Simulation summary

1. Nb(CH$_{3}$O)* → Nb* + CH$_{3}$O* on the Si-terminated (10-12) surface of NbSi$_{2}$: RPBE//rev-vdW-DF2 (remark: this method puts whole depositions too far uphill; the surface itself rearranges) surface reaction energy ΔE, each adsorbate in its own cell 0.91 eV
2. the gas-phase dissociative ionization e⁻ + GeMe3F → GeMe3⁺ + F + 2 e⁻: CCSD(T)//ωB97X-D3(BJ) (remark: not checked against measurements) 0 K thermochemical threshold energy 12.16 eV
3. first transition state in the aqueous cleavage of the Si-C bond of SiF3-CH3 (a cluster model of a low-k organosilicate) by F⁻, 3 further explicit waters, etchant at 1 mol/L, associative path; at this point: Si-F forms and Si-O forms: ωB97M-V/SMD//B3LYP-D4 Wiberg bond index of the Si–C bond to the leaving group 0.79, partial charge on the central Si from IAO population analysis 1.94 e, charge of the departing C atom in the intrinsic atomic orbital basis -0.94 e
4. interstitial O near the interface of HfO$_{2}$/SiO$_{2}$ on Si(001), 1.4 Å into the amorphous SiO2 from interface 1, the upper (001) face of Si against SiO2, bonded to 2 Si at charge 0: HISS (remark: one site in one model; shallow levels aren't counted; the defect moves or rebonds away from this site) equilibrium charge state for any Fermi level position in the Si gap 0.00 e
5. amorphous SiO$_{2}$ with 4.1 OH/nm², reaction O-H* + SiH2(NEt2)2 → O-SiH(NEt2)2* + H2 (SiH2(NEt2)2 = bis(diethylamino)silane), 1.45 nm² supercell, gas pressure 10 Pa: transition-state theory on ωB97M-V//r2SCAN+rVV10 (remark: r2SCAN+rVV10 missed its lab check on sticking probabilities; one patch of a glass that a learned potential made; the adsorbed and transition states count from slightly different forms of the surface; the slab has a lower form; with estimated vibrations) log10 of the net rate per site in s⁻¹ at 150 °C, ignoring competing reactions -8.9, log10 of the net rate per site in s⁻¹ at 250 °C, ignoring competing reactions -8.0, log10 of the net rate per site in s⁻¹ at 350 °C, ignoring competing reactions -7.4, log10 of the net rate per site in s⁻¹ at 450 °C, ignoring competing reactions -6.9
6. HiPr-amd adsorbed on Co/Si-terminated CoSi2(110), HiPr-amd: N,N'-diisopropylacetamidine: rev-vdW-DF2 (remark: this method missed its lab check) adsorption energy (negative values indicate binding) -1.73 eV, formation energy E$_{f}$ with respect to gaseous CH$_{4}$, NH$_{3}$ and H$_{2}$ 4.97 eV
7. vacancy-compensated ZrO$_{2}$:Al (space group P42/nmc, 12.5 at.% Al on a cation basis, 3.12% of O sites empty, dopants successively filling neighboring cation planes ⊥ b of the polar phase), Zr$_{28}$Al$_{4}$O$_{62}$ cell at its equilibrium lattice parameters: LDA (remark: not checked against measurements) min(a$_{pc}$, b$_{pc}$, c$_{pc}$) 4.983 Å, middle pseudocubic lattice parameter 5.027 Å, longest edge of the pseudocubic cell 5.074 Å
8. free-standing puckered SnSe ML with Bi at one Se site: HSE06 (remark: not checked against measurements) neutral formation energy referenced to solid Bi and solid Se 1.95 eV
9. reaction 3 Rh(CH2CHCH2)(CO)2(g) + 4/3 Si3H8(g) → Rh3Si4(s) + 3 CH3CHCH2(g) + 6 CO(g) + 23/6 H2(g): rev-vdW-DF2 (remark: this method missed its lab check, putting depositions too far uphill) ΔE$_{elec}$ of reaction -3.88 eV, reaction free energy ΔG(T = 200 °C, p$_{i}$ = 1 bar for each gas) -8.98 eV, reaction free energy ΔG(T = 300 °C, p$_{i}$ = 1 bar for each gas) -9.99 eV, reaction free energy ΔG(T = 400 °C, p$_{i}$ = 1 bar for each gas) -10.98 eV
10. the gas-phase dissociative electron attachment e⁻ + Si(GeH3)F3 → SiF3⁻ + GeH3: ωB97M-V//ωB97X-D3(BJ) (remark: not checked against measurements) 0 K thermochemical threshold energy 0.87 eV
11. the gas-phase dissociative ionization e⁻ + MgCl(NH2) → MgCl + NH2⁺ + 2 e⁻: B2GP-PLYP-D3(BJ)//ωB97X-D3(BJ) (remark: not checked against measurements) 0 K thermochemical threshold energy 14.56 eV
12. low-density amorphous structure of InGaZnO$_{4}$ at 5.53 grams per cubic centimetre, O atom (bonded to 3 In and 1 Zn; 3.44 Å from the defect) at an O vacancy holding one H (charge -1; as H on metal; the missing O was bonded to 1 Ga and 2 Zn; nearest metals Ga at 1.8 Å, Zn at 2.1 Å, Zn at 2.6 Å, In at 2.9 Å and Ga at 3.1 Å): r2SCAN (remark: not checked against measurements; a learned potential made the glass; the structure isn't a minimum in HSE06; it may ionize in a larger cell; metals trap two of the electrons, and in HSE06 such forms are almost never as stable as charge +1; includes a lasting rearrangement of the glass; without the cell's charged background, about 0.2 eV higher per unit of positive charge; with the core hole its sign may differ) initial-state O 1s core-level shift (CLS) from the mean O binding energy in the defect-free film -0.04 eV, initial-state ΔBE(O 1s) vs. the same atom without the defect 0.05 eV
13. amorphous In-Ga mixed oxide with a molar In-to-Ga ratio of 2:1, O atom (bonded to 2 In and 1 Ga at 1.85 to 2.25 Å), sample 2, generated by quenching, no defect introduced: LAK on r2SCAN geometries (remark: such values missed their lab check; a learned potential made the glass) oxygen-17 quadrupolar coupling C_Q -2.38 MHz
14. Si(100)-(2×1) passivated with one H per dimer atom (two per dimer), etch step H(g) → H (on its neighbour Si), with none of the surface's bonds parted (the first reaction of H• near the Si-Si back bond of (*Si)2SiH2; once the site has reacted with 1 H2), periodic surface cell, 1.18 nm² in area: r2SCAN+rVV10 bond length of the newly formed Si–H bond in the product state 1.57 Å
15. tetragonal SrAg$_{2}$Si$_{2}$ in I4/mmm: r2SCAN cell length a 4.386 Å, cell parameter along the c axis 10.497 Å; vs measured: a = 4.38, c = 10.48 Å
16. the aqueous equilibrium [Fe(CN)5(H2O)]²⁻ + CN⁻ ⇌ [Fe(CN)6]³⁻ + H2O, ligand, in any protonation state: cyanide: PBE0-D3(BJ)/SMD//B3LYP-D4 with no outer waters (remark: the same calculation in ωB97M-V/SMD missed its lab check; the method's mean absolute error on like measurements is 8.8 log units; a species' energy may be somewhat high, as it was relaxed in another filling of its open shell) log10 of the association constant at 25 °C 14.3
17. amorphous 3:1:2 indium-gallium-zinc oxide, H atom (of a hydroxyl; nearest O at 0.970 and 2.47 Å; its O has Zn at 2.02 Å (which has 4 O), In at 2.13 Å (5 O), In at 2.38 Å (5 O)) at interstitial H (charge +1; as a hydroxyl; nearest metals Zn at 2.5 Å, In at 2.5 Å, Zn at 2.7 Å, In at 2.8 Å and Ga at 3.5 Å): LAK on r2SCAN geometries (remark: such values missed their lab check, which had only other elements; a learned potential made the glass; includes a lasting rearrangement of the glass) NQCC C_Q for ²H 0.287 MHz, asymmetry η$_{Q}$ of the quadrupole coupling tensor 0.05
18. MeOH adsorbed on aminated monoclinic HfO2(001), with 3.8 bridging NH2 and 3.8 bridging OH per nm², undissociated, 0.95 molecules/nm²: r2SCAN+rVV10 (remark: not checked against measurements; the surface is metastable, as it has a lower form) E$_{ads}$ (negative for stable adsorption) -1.04 eV
19. O interstitial in 2:1:2 (In:Ga:Zn) amorphous In-Ga-Zn oxide, charge 0, as a peroxide ion, with O bonded to Zn at 1.95 Å, In at 2.14 Å, and O bonded to In at 2.17 Å, In at 2.34 Å: r2SCAN (remark: a learned potential made the glass) O–O bond length 1.524 Å, wavenumber of the highest harmonic normal mode of the defect in a frozen host 833 cm⁻¹, average Bader charge of those O atoms -0.71 e
20. one Na atom on free-standing monolayer 1T-PtSe2 with one Se vacancy in the upper face: rev-vdW-DF2 on r2SCAN+rVV10 geometries (remark: not checked against measurements) out-of-plane diffusion barrier across the sheet from the top side, from the landing site 2.83 eV, E$_{a}$ for penetration of the sheet from below, from the landing site 2.45 eV
21. bare (110)-oriented molybdenum surface, Cl atom (bonded to 3 Mo of the surface; one of 2 alike) of the adsorbed product of the step MoO2Cl* → MoO2* + Cl* (earlier: MoO2Cl2 dissociates at its bond to Cl), coverage 0.89 × 10¹⁴ cm⁻²: r2SCAN+rVV10 (remark: the product may have lower forms) distance from Cl to the nearest surface Mo atom 2.51 Å, longest adsorbate–surface Cl–Mo bond 2.57 Å, vertical position with respect to the top non-H surface atom prior to adsorption 1.9 Å
22. interstitial hydrogen close to the interface of m-HfO$_{2}$(001) with amorphous SiO$_{2}$, site in a-SiO$_{2}$ at 3.4 Å from interface no. 2, bound to 1 O in the +1 state and to 1 Si in the -1 state: TASK (remark: one site in one model; shallow levels aren't counted; its depth differs with its charge) equilibrium defect charge state for E$_{F}$ at the monoclinic HfO$_{2}$ VBM 1 e, stable charge with the Fermi level at the CBM of monoclinic HfO$_{2}$ -1 e
23. gas-phase electron-impact dissociative ionization SiH(OSiH$_{3}$) + e⁻ → H⁺ + Si(OSiH$_{3}$) + 2e⁻: CCSD(T)//ωB97X-D3(BJ) (remark: not checked against measurements) 0 K thermochemical threshold energy 16.75 eV
24. 2H-MoSe$_{2}$ in P6$_{3}$/mmc, Hf$_{\mathrm{Mo}}$ defect, chemical potentials referenced to the elemental phases: HSE06 (remark: a lower state may be missing; a hybrid suits this metal reservoir poorly; not checked against measurements) defect formation energy ΔH$_{D}$,q (q = 0, E$_{F}$ = E$_{V}$) -0.67 eV
25. one Ga interstitial in organosilicate glass (SiCOH) with one CH3 per Si, E$_{F}$ − E$_{VBM}$ = E$_{g}$/2: PBEsol on r2SCAN geometries (remark: not checked against measurements; the glass is a bond-switching model) thermodynamically stable charge state 1 e
26. AlEt3 adsorbed on Ir(111), with a quarter layer of O in fcc hollows (2×2), undissociated, 0.98 molecules/nm²: rev-vdW-DF2 (remark: at best metastable, as a reacted form is lower in r2SCAN+rVV10) shortest Al-O bond length between adsorbate and surface 1.88 Å
27. MoSe$_{2}$/WSe$_{2}$/MoSe$_{2}$ trilayer with AbA BcB CaC stacking (bottom to top), atomic planes listed from the bottom, A/B/C for anions, layers strained to share one in-plane unit cell: r2SCAN+rVV10 (remark: not checked against measurements) share of the CBM partial charge density in layer 2 from the bottom 0.00 %, share of the CBM partial charge density in layer 3 from the bottom 0.00 %
28. slab model of the orthorhombic Pca21 ZrO$_{2}$ (111) surface (free-standing, 2 cation layers), polar direction [001], 1×2 periodicity, 1 O²⁻ relocated per 92 Å² cell (negative face → positive face, by as-cleaved polarity): r2SCAN on r2SCAN+rVV10 geometries (remark: not checked against measurements; the film left that phase as it relaxed, and what it became depends on the search) surface excess energy per unit area relative to the parent crystal, averaged over both sides 1.094 J m⁻², relative energy ΔE referenced to monoclinic P21/c bulk 830.9 meV per cation, per-pair energy of adding charges to the surfaces of the bare film (negative means energetically favourable) -1.558 eV, E$_{vac}$ at the face with positive polarisation charge referenced to E$_{vac}$ at the face with negative polarisation charge 0.04 eV
29. gaseous CH2NHMe, name: methylaminomethyl radical: B2GP-PLYP-D3(BJ)//ωB97X-D3(BJ) (remark: more diffuse functions might bind the anion more; the ion is at best metastable) EA_adiab -0.58 eV
30. wurtzite AlN in P63mc, interstitial B: HSE06 (remark: a lower state may be missing; the host's gap may be too narrow; this method missed its lab check) charge-state transition level (0/1-) referenced to the VBM 4.40 eV, charge-state transition level (0/1-) under the CBM 1.19 eV, charge-state transition level (1-/2-) referenced to the VBM 4.95 eV, charge-state transition level (1-/2-) under the CBM 0.64 eV, charge-state transition level (2-/3-) referenced to the VBM 5.29 eV, charge-state transition level (2-/3-) under the CBM 0.30 eV
31. an intermediate of the gas-phase ligand exchange MoCl4 + Al(CH3)3 → Mo(CH3)Cl3 + Al(CH3)2Cl, triplet, with both the old and the new bonds: PBE0-D3(BJ)//ωB97X-D3(BJ) (ωB97X-V for some structures) (remark: not checked against measurements) H − H(separated reactants) at 298 K -84.1 kJ mol⁻¹
32. halite-type GaN with indium replacing 4.17% of the host cations, zero stress, one Ga$_{46}$In$_{2}$N$_{48}$ special quasirandom structure (SQS): HSE06 on r2SCAN+rVV10 geometries (remark: this method missed its lab check) calculated band gap E$_{g}$ (counting any defect levels) 1.9 eV